DFT results

| compound | space group | system | functional | remark | result | measured |
|---|---|---|---|---|---|---|
| Ti₃Se₂O₄ | C2 | - | PBE | - | hole mass (harmonic mean over directions) 1.573 m_e | - |
| VO | Pm-3m | - | r²SCAN | - | volume 10 Å³/atom | VO (Fm-3m): volume 8.74 Å³/atom (diffraction) |
| Cs₄V₂S₅ | Cm | -2.4% equibiaxial strain in (010), other strain components zero | PET-OMat-S (machine-learned potential) | - | energy relative to the unstrained cell 3.460 meV/atom; mean in-plane stress, positive in tension -0.524 GPa | - |
| Sn₂O₃ | P2₁/c | - | MACE-MPA-0 (machine-learned potential) | - | volume 15 Å³/atom | - |
| CsNa₂CuSe₂ | P4mm | - | PBEsol | - | mean electron mass 0.14 m_e | - |
| rutile PbO₂ | - | +1.6% [110] uniaxial strain | WC | - | volume 15 Å³/atom | unstrained PbO2 (P42/mnm): volume 13.88 Å³/atom (diffraction) |
| WMoS4 | P-6m2 | +2.4% biaxial strain in the (0001) plane | PBEsol+SOC | - | hole mass (harmonic mean over directions) 0.590 m_e | - |
| V₂O₅ | Cmmm | - | PBE | - | density of states within about 0.2 eV of the Fermi level 0.186 states/eV per atom | - |
| Ti₅Cr₂Rh | I4/mcm | - | PBE | - | net moment 0.1 μB/atom | - |
| NiAgAl₂ | R3m | (0001) biaxial strain, ε = +1.5% | MACE-MPA-0 (machine-learned potential) | - | energy relative to the unstrained cell 3.355 meV/atom; mean in-plane stress, positive in tension 2.304 GPa | - |
| Ba₂S₃ | I4₁md | - | PBEsol | - | volume 28 Å³/atom | - |
| ZnCdSi₂O₆ | R3 | at p = 10 GPa | LDA | - | volume 9 Å³/atom | - |
| TiMo₃CN₃ | P3m1 | - | r²SCAN | - | lattice constant a 2.876 Å; lattice constant c 11.21 Å; density 8.059 g/cm³; mean distance to the nearest neighbour 2.155 Å; shortest distance from Mo to its first shell of neighbours 2.138 Å; longest distance from Mo to its first shell of neighbours 2.248 Å | - |
| PtNiCu₂ | C2/m | at p = 3 GPa | EAM (force field) | without LO-TO splitting | top optical phonon 294 cm-1 | - |
| WMo2Si6 | C222 | +0.75% biaxial strain in the (010) plane | SevenNet-0 (machine-learned potential) | - | energy relative to the unstrained cell 1.024 meV/atom; mean in-plane stress, positive in tension 1.627 GPa | - |
| YRe₂SiC | Cmcm | - | MACE-MPA-0 (machine-learned potential) | - | volume 16 Å³/atom | - |
| Cd₆S₅Te | P3m1 | - | SevenNet-l3i5 (machine-learned potential) | without LO-TO splitting | top optical phonon 280 cm-1 | - |
| Fe₂NiZn | P4/mmm | - | PBEsol | - | volume 11 Å³/atom | - |
| TiCrAlC | P3̄m1 | (0001) biaxial strain, ε = +1% | PET-MAD-S 1.6 (machine-learned potential) | - | volume 13 Å³/atom | - |
| La₂CoCuSb₄ | P4̄m2 | - | revPBE | doubtful | volume 26 Å³/atom | - |
| SnSi4C5 | R3m | - | PBE | - | mean electron mass 0.39 m_e | - |
| Ni3Cu2Al5 | P4/mmm | +3% uniaxial strain along [110] | PBE | - | uniaxial stress, positive in tension 4.450 GPa | - |
| AgCoO₂ | R3̄m | +1.5% [0001] uniaxial strain | PBE+U | - | energy relative to the unstrained cell 2.668 meV/atom; uniaxial stress, positive in tension 5.207 GPa | - |
| W₂S₃Se | Cm | (100) biaxial strain, ε = +2% | LDA | - | theoretical smallest direct gap 1.537 eV | - |
| CoPtAl₂ | P4/mmm | - | PBEsol | - | density of states within about 0.2 eV of the Fermi level 0.369 states/eV per atom; mean Fermi velocity 5.527 10⁵ m/s; spin polarisation near the Fermi level 8.63 %; shear modulus (Hill average) 68.40 GPa; Young's modulus (Hill average) 183.6 GPa; elastic constant C11 227.3 GPa | - |
| TaMo₃As₄ | Cmc2₁ | - | PBE | - | density of states within about 0.4 eV of the Fermi level 0.610 states/eV per atom | - |
| KBSi2O6 | P212121 | +3% uniaxial strain along [001] | HSE06@PBE | - | theoretical band gap 7.3 eV | - |
| SnGe4SiN8 | Pm | - | PBEsol | - | mean electron mass 0.26 m_e | - |
| CsLu₂CAs | P4mm | - | PET-OMat-S (machine-learned potential) | - | volume 33 Å³/atom | - |
| half-Heusler LuNiBi | - | -1.5% equibiaxial strain in (001), other strain components zero | PBEsol | without LO-TO splitting | top optical phonon 195 cm-1 | - |
| Sb2Mn2O7 | Fd-3m | - | HSE03 | not the ground state | net moment 0.5 μB/atom | - |
| TiMoSi₂ | Pmc2₁ | (100) biaxial strain, ε = +0.75% | PBE | - | volume 15 Å³/atom | - |